Computed values

PoSbBr in P3m1 by HSE06+D3(BJ) => calculated widest gap near the Fermi level 0.780 eV, calculated gap between filled and empty levels 0.780 eV
Al2Ga2Sb3P in Pm, monoclinic by SevenNet-0 (machine-learned potential) => volume 27.5 Å³/atom
3R-InAgO2, Se at the Ag position (Se_Ag), substituted fraction x = 1/16 by OFR2 (remark: doubtful: it includes the strain energy of another functional's geometry) => substitution energy 0.72 eV
scheelite-type ScVO₄, Na replacing Sc, 1 out of 4 by r2SCAN+D3(BJ) => substitution energy 9.04 eV
B2 TbMg, Mn at the Mg position (Mn_Mg), dopant: Mn, 6.25% by PBEsol+DMFT => largest lasting moment of a d shell in the paramagnet 3.320 μB, largest instantaneous moment of a d shell 3.507 μB
Ag3Rb2CsAsP in R3m, rhombohedral by TM => formation energy -0.32 eV/atom
magnesium copper indium sulfide Mg2CuInS4 in I-42m, tetragonal, (100) surface plane, 14.0 Å thin film by r2SCAN+D4 => calculated smallest direct gap 1.619 eV
Ba4N2F in R-3m, C substituting for N, 1 in 8 by DFT-HSE06 => density of states within about 0.4 eV of the Fermi level 0.140 states/eV per atom
intermetallic La5Ru2 in P-1, triclinic by DFT-r2SCAN => lattice constant a 6.857 Å, lattice constant b 7.300 Å, lattice constant c 9.109 Å
IrSb in P63/mmc by r2SCAN+SOC (remark: doubtful: it includes the strain energy of another functional's geometry) => formation energy -0.19 eV/atom
intermetallic Yb3Co(100) slab in Pnma, orthorhombic, 7.1 Å thin film by DFT-r2SCAN (remark: doubtful) => density of states within about 0.2 eV of the Fermi level 7.880 states/eV per atom
La3Te2S in P-3m1, trigonal, neutral S monovacancy (V_S), 24-atom supercell by DFT-r2SCAN => density of states within about 0.4 eV of the Fermi level 0.658 states/eV per atom
palladium platinum cobalt germanide PdPtCo2Ge2 in P4mm, tetragonal, Al at the Ge position (Al_Ge) (next to 4 Co, 1 Pd and 4 Pt), substituted fraction x = 1/8 by PBEsol+DMFT => largest lasting moment of a d shell in the paramagnet 0.712 μB, largest instantaneous moment of a d shell 1.518 μB
InSn5Ge6Si4 in P1, close pair by DFT-PBEsol (remark: doubtful: the reference from which the result counts may be unsound) => interaction energy of the pair (negative for attraction) 0.153 eV
manganese silicide Mn3Si in Pmmn, orthorhombic, (100) surface plane, 10.2 Å thin film by DFT-PBEsol (remark: doubtful) => calculated band gap 0.00 eV [measured: bulk Mn3Si (Fm-3m): band gap = 0 eV (a metal, no gap)]
magnesium zirconium nitride MgZr3N in Pmmm, orthorhombic by r2SCAN+D3(BJ)-ATM => density of states within about 0.4 eV of the Fermi level 0.568 states/eV per atom